crystal & space group & system & expt. & functional & remark & result \\
\hline
defect chalcopyrite MnGa2Se4 & - & - & ordered moment 4.8 μB (for Mn, neutron powder diffraction at 4.2 and 3 K) & TPSS & - & maximum spin magnetic moment on a single atom 4.294 μB \\
HfFeHg4 & F-43m & - & - & HSE06 & - & maximum spin magnetic moment on a single atom 3.270 μB \\
Li4MnVAs3O12 & P1 & - & - & PBEsol+U & - & maximum spin magnetic moment on a single atom 4.611 μB \\
MgCuZn2O4 & I-42m & on the lattice of MgCdZn2O4 & - & PBEsol+U & - & maximum spin magnetic moment on a single atom 0.742 μB \\
SrRuFeO6 & P-31c & -4.5% biaxial strain in the (0001) plane & - & r2SCAN & doubtful: two programs disagree under PBEsol & maximum spin magnetic moment on a single atom 2.420 μB; E_strained − E_unstrained 44.01 meV/atom \\
RhSi4O10 & P4/ncc & - & - & HSE06+D3 & - & maximum spin magnetic moment on a single atom 1.854 μB \\
Cs2NiRhS4 & P2/c & -2% uniaxial strain along [010] & - & HSE12 & - & maximum spin magnetic moment on a single atom 1.401 μB \\
ZrV2O6 & Cm & spins parallel & - & HSE06 & - & maximum spin magnetic moment on a single atom 1.002 μB \\